crystal & symmetry & case & theory & computed least direct gap [eV] & measured \\
\hline
α-Cs3Sb2Cl9 & P321 & on the r2SCAN+rVV10 structure & HSE06 with spin-orbit coupling & 2.80 & Cs3Sb2Cl9 (orthorhombic beta phase, Pnma): optical gap 2.86 eV (UV-vis absorption) \\
iron thiophosphate & C2/m, No. 12 & on the r2SCAN+rVV10 structure & mBJ & 1.42 & - \\